DFT results

Calculations on RhCo (space group Fd-3m) with GGA-PBEsol yield a DOS near E<sub>F</sub> (about ±0.4 eV) of 1.361 states/eV per atom, a spin polarization around the Fermi energy of -32.95 % and a largest atomic spin magnetic moment of 1.923 μ_B.
Calculations on CuLi (space group R-3m) (fixed LiAu cell) with GGA-PBE yield an average nearest-neighbour interatomic distance of 2.747 Å and an average distance from the Cu site to its 12 nearest neighbors of 2.848 Å.
Calculations on NbScCS (space group R3m) (uniaxially strained by -0.8% along [0001]) with GGA-PBEsol yield a V/N of 13.8 A^3/atom.
With LDA+U, we obtain for KRb3Ni2O4 (space group Amm2) a largest atomic spin magnetic moment of 1.316 μ_B.
Calculations on NiCoSi<sub>4</sub> (space group P4/mmm) with GGA-PBEsol yield a V/N of 12.6 A^3/atom.
With PBE+U, we obtain for Hg<sub>3</sub>MnRbF<sub>9</sub> (space group P-6c2) a V/N of 20.6 A^3/atom.
With LDA, we obtain for wurtzite GaN (space group P63mc) (+2% uniaxial strain along [1-100]) (remark: without LO-TO splitting) an ω<sub>max</sub>(Γ) of 714 1/cm. In experiments on unstrained GaN (P63mc), the highest zone-centre phonon is 692 cm⁻¹ (300 K, inelastic x-ray scattering).
With MACE-MPA-0 (machine-learned potential), we obtain for Hg4SSe3 (space group Cm) a V/N of 30.1 A^3/atom.
With PET-OMat-S (machine-learned potential), we obtain for hexagonal La2O3 (space group P-3m1) a V/N of 16.6 A^3/atom. Experiment gives La2O3 (Ia-3) a volume of 18.62 Å³/atom (diffraction).
Calculations on fcc titanium with GGA-PBE yield a c<sub>44</sub> of 58.40 GPa.
With PET-MAD-S 1.6 (machine-learned potential), we obtain for CaBaF<sub>2</sub>Cl<sub>2</sub> (space group R-3m) a frequency of the lowest Γ-point optical mode (negative values denote imaginary frequencies) of 31.93 1/cm.
Calculations on AlGaSb<sub>2</sub> (space group P3m1) with GGA-PBEsol yield a crystallographic density D<sub>x</sub> of 4.902 g/cm3, an average nearest-neighbour interatomic distance of 2.652 Å, a lattice parameter a of 4.324 Å, a unit cell dimension c of 7.118 Å and a minimum distance from Ga to any other atom of 2.651 Å.
Calculations on SnPbSTe (space group Pmmn) (uniaxial [001] strain of +2.4%, laterally clamped) with GGA-PBE (remark: doubtful) yield a longest S bond length in the first coordination shell of 3.159 Å.
Calculations on CdSc2O4 (space group Fd-3m) with MACE-MPA-0+D3(BJ) (machine-learned potential) yield a V/N of 13.0 A^3/atom.
Calculations on antifluorite Na2S (space group Fm-3m) with PET-OMat-S (machine-learned potential) yield a compression modulus of 30 GPa. In experiments on Na2S (Fm-3m), the bulk modulus is 49.4 GPa (antifluorite).
Calculations on AlInSe<sub>3</sub> (space group R-3c) with MACE-MPA-0 (machine-learned potential) yield a Hill-averaged shear modulus G<sub>H</sub> of 11.95 GPa, an E<sub>Hill</sub> of 33.29 GPa, a c<sub>11</sub> of 86.64 GPa, a c<sub>12</sub> of 73.31 GPa, a c<sub>13</sub> of 27.38 GPa and a c<sub>33</sub> of 63.41 GPa.